Simulation summary

## Au2Cu in I4/mmm, #139, (001) slab, 16.5 Å thick film
HSE06 results
theoretical band gap: 0.0 eV

## SrCd2Ge2 in I4/mmm, #139, (100) slab, 8.9 Å thick film
HISS results
theoretical band gap: 0.0 eV

## Cd2ZnSe3 in Cmc21, #36, (110) slab, 8.2 Å thick film
r2SCAN results
theoretical band gap: 2.1 eV
experiment: bulk Cd2ZnSe3 (alloy, P63mc): band gap 1.99 eV (295 K, photoluminescence)

## Li4Sr2AsPH2 in Amm2, #38
TM results
theoretical band gap: 1.5 eV